DFT results

MnInCl₃ in Pm3̄m by r2SCAN+U → maximum local moment m_max 4.45 μB, saturation magnetisation μ_0M_s 0.00 T, lowest energy among non-FM spin configurations, referenced to FM -43 meV per magnetic atom
GdAl3 in Pm-3m by r²SCAN → maximum local moment m_max 7.19 μB, saturation magnetisation μ_0M_s 0.00 T, absolute DOS spin polarization at EF 0.0 %, lowest energy among non-FM spin configurations, referenced to FM -50 meV per magnetic atom
KCu₃V₄O₁₂ in Im3̄ by r²SCAN → maximum local moment m_max 0.52 μB, saturation magnetisation μ_0M_s 0.00 T, absolute DOS spin polarization at EF 100 %
chromous fluoride in Pca2₁ by r2SCAN+U+rVV10 → maximum local moment m_max 3.11 μB, saturation magnetisation μ_0M_s 1.21 T, lowest energy among non-FM spin configurations, referenced to FM 3 meV per magnetic atom; vs experiment: CrF2 (distorted rutile, P21/c): ordered moment = 3.96 μB (for Cr)
KNd₂NiO₅ in P2₁/c by r2SCAN+U (remark: 4f moments left out; the magnetic order is undecided) → maximum local moment m_max 0.85 μB, saturation magnetisation μ_0M_s 0.09 T, lowest energy among non-FM spin configurations, referenced to FM -0.1 meV per magnetic atom
Co₂FeAl in F4̄3m by r²SCAN → maximum local moment m_max 3.00 μB, saturation magnetisation μ_0M_s 1.29 T, absolute DOS spin polarization at EF 85 %, lowest energy among non-FM spin configurations, referenced to FM 64 meV per magnetic atom; vs experiment: Co2FeAl (Fm-3m): saturation magnetisation = 1.23 T (bulk); CoFe0.5Al0.5 (Pm-3m): ordered moment = 2.68 μB (film, 10 nm, for Fe, 300 K, XMCD sum rules)
Fe₈Ge₃O₁₆ in Cm by r2SCAN+U → maximum local moment m_max 3.87 μB, saturation magnetisation μ_0M_s 0.31 T, lowest energy among non-FM spin configurations, referenced to FM -89 meV per magnetic atom
TiFe₆Ga₆ in P6/mmm by r²SCAN → maximum local moment m_max 2.53 μB, saturation magnetisation μ_0M_s 0.88 T, absolute DOS spin polarization at EF 6 %, lowest energy among non-FM spin configurations, referenced to FM 5.2 meV per magnetic atom
Lu₂Co₁₅Ni₂ in R3̄m by r²SCAN → maximum local moment m_max 1.90 μB, saturation magnetisation μ_0M_s 1.32 T, absolute DOS spin polarization at EF 65 %, lowest energy among non-FM spin configurations, referenced to FM 138 meV per magnetic atom
RaFe₂Se₄ in I4/m by r2SCAN+rVV10 → maximum local moment m_max 3.24 μB, saturation magnetisation μ_0M_s 0.00 T
ThU₂Sb₂As₃ in P4/nmm by r²SCAN (remark: the magnetic order is undecided) → maximum local moment m_max 2.36 μB, saturation magnetisation μ_0M_s 0.04 T, absolute DOS spin polarization at EF 26 %, lowest energy among non-FM spin configurations, referenced to FM -2 meV per magnetic atom
Eu₂ZrNb₂O₁₀ in C2/c by r²SCAN (remark: the magnetic order is undecided) → maximum local moment m_max 5.96 μB, saturation magnetisation μ_0M_s 0.75 T